Computed values

| formula | symmetry | method | volume [Å3/atom] | lab value |
|---|---|---|---|---|
| ZnSe | R3m, rhombohedral | DFT (r2SCAN) | 22.8 | ZnSe (F-43m): volume = 22.55 Å³/atom (diffraction) |
| PuAgRb2Br6 | P2_1/c, monoclinic | r²SCAN+U | 35.0 | - |